We ran DFT (r2SCAN) on terbium arsenide [Fm$\bar{3}$m, No. 225] (+1% strain along the [110] axis, no transverse cell relaxation) and found that its density of states N(E) averaged over approximately E$_{F}$ ± 0.2 eV is 0.058 states/eV per atom, its spin polarisation near the Fermi level is 65.94 %, its largest single-site spin moment (m$_{max}$) is 5.828 μB, its strain energy is 0.499 meV atom⁻¹ and its applied uniaxial stress (σ > 0 for tension) is 0.704 GPa. Experiment gives unstrained TbAs (Fm-3m) an ordered moment of 7.7 μB (for Tb, at a low temperature, by neutron diffraction). We ran DFT (r2SCAN) on a 2D sheet of VCrCl$_{6}$ (+1% in-plane uniaxial strain perpendicular to the shortest lattice vector, other dimensions fixed) (remark: doubtful: a control may not isolate what it is meant to, or may not be quite as described) and found that its ionisation energy is 6.61 eV.